Computed values

PBE+D3(BJ) predicts that a neutral S vacancy in HfZrS2Se2 (P-3m1) (24-atom cell) (remark: doubtful: the moment doesn't fit the electron count, so bands are partly filled on this k-mesh) has a M_tot per cell of 1.784 μ_B and a max. atomic spin moment ms of 0.258 μ_B. DFT-PBE predicts that monoclinic Pb5S2Se3 (C2/m, monoclinic) has a unit cell dimension a of 14.38 Å, a cell length b of 4.338 Å, a unit-cell edge length c of 10.62 Å and an angle β between the conventional lattice vectors a and c of 119.5 deg. DFT-HSE06 predicts that the (11-20) face of ilmenite NaSbO3 (film 10.7 angstroms in thickness) has a calculated lowest direct band-gap energy E_dir of 3.817 eV. Experiment gives bulk NaSbO3 (ilmenite, R-3) a band gap of 3.6 eV. PBE+D3(BJ) gives a neutral sulfur vacancy (V_S) (site 1 of 3) in orthorhombic W2S3Se (Pmm2, orthorhombic) (24 atoms/cell) a mean radial displacement of the defect's first coordination shell (positive outward) of -0.046 Å and a maximum atomic displacement in the host lattice of 0.078 Å. DFT-PBEsol predicts that neutral interstitial cobalt (Co_i) in trigonal Au5CoSn6 (P-3m1, trigonal) (36 atoms/cell) has a D(E) averaged from about 0.4 eV below to about 0.4 eV above EF of 0.473 states/eV per atom. DFT-PBEsol predicts that orthorhombic Ga3PAsSb (Imm2, orthorhombic) has a lowest zone-center optical phonon frequency (negative if imaginary) of 57.03 cm^-1. DFT-PBEsol predicts that orthorhombic Y2AlSi2 (Immm, orthorhombic) has a unit cell dimension a of 4.051 Å, a cell length b of 5.652 Å, a unit-cell edge length c of 8.661 Å, a calculated density of 4.370 g/cm³, an average nearest-neighbor distance ⟨dNN⟩ of 2.663 Å and a minimum interatomic distance of 2.385 Å. In experiments on it, a = 4.05, b = 5.748, c = 8.663 Å (single crystal, single-crystal X-ray diffraction, on the paper's own axes). DFT-PBEsol gives In substituting for Sn in Si3Ge2Sn (P3m1) (1 in 4) a D(E) averaged from about 0.4 eV below to about 0.4 eV above EF of 0.116 states/eV per atom. HSE06@PBE gives the (010) face of orthorhombic Ga2AlAs3 (Imm2, orthorhombic) (film 6.1 angstroms in thickness) an E_vac − E_CBM of 4.66 eV. WC gives the (100) face of monoclinic HfTiO4 (C2/m, monoclinic) (film 12.1 angstroms in thickness) (remark: doubtful: it includes the strain energy of another functional's geometry) a surface energy per unit area of 0.88 J/m². DFT-PBEsol gives the (11-20) face of rhombohedral ZnGeN2 (R3m, rhombohedral) (film 4.8 angstroms in thickness) an average nearest-neighbor distance ⟨dNN⟩ of 1.825 Å, a film thickness t from the outermost nuclear positions of 3.595 Å and a minimum interatomic distance of 1.746 Å. LAK predicts that gold replacing ruthenium (Au_Ru) in CsCl-type RuAl (1 in every 16 substituted) (remark: doubtful: it includes the strain energy of another functional's geometry) has an energy of substitution of 0.00 eV.